At the DFT-PBEsol level, cubic TiTaMnNi (F$\bar{4}$3m) shows an elastic constant C$_{44}$ of 73.98 GPa, a Voigt-Reuss-Hill Poisson ratio ν$_{VRH}$ of 0.368, a longitudinal acoustic velocity (polycrystalline average) of 5.329 km/s, a transverse wave speed c$_{T}$ in a polycrystalline solid of 2.435 km/s and a θ$_{D}$ from elastic constants of 343.6 K. According to DFT (LDA), rhombohedral Sb$_{2}$Te$_{3}$ has a mean atomic volume of 30.9 A^3/atom. In the lab, it shows a volume of 31.97 Å³/atom (302 K, diffraction). According to DFT-r2SCAN, orthorhombic Zn$_{2}$TeS (Pmc2$_{1}$) has an average κ$_{L}$ at 300 K of 12.76 W/(m·K) and a directionally averaged lattice thermal conductivity at 300 K without isotope scattering of 13.56 W/(m·K). At the DFT-r2SCAN level, orthorhombic RuTiCN (Amm2) shows a mean atomic volume of 9.9 A^3/atom. According to DFT-HSE06, cubic Cs$_{2}$NaCdF$_{6}$ (Fm$\bar{3}$m) ((001) plane strained biaxially by +2.4%) (remark: without LO-TO splitting) has a highest optical phonon frequency at Γ of 458 cm-1. According to DFT-r2SCAN, Mo2Si8TiW (Pmmm) has a λ$_{e}$-ph of 0.204 and a mean free path l$_{e}$ of conduction electrons at 300 K of 12.86 nm. According to PBE0, orthorhombic BaSeBr (Immm) has a computed band-gap energy of 3.39 eV. At the DFT-PBEsol level, hexagonal KLaO$_{2}$ (P6$_{3}$/mmc) shows a K$_{0}$ of 71 GPa.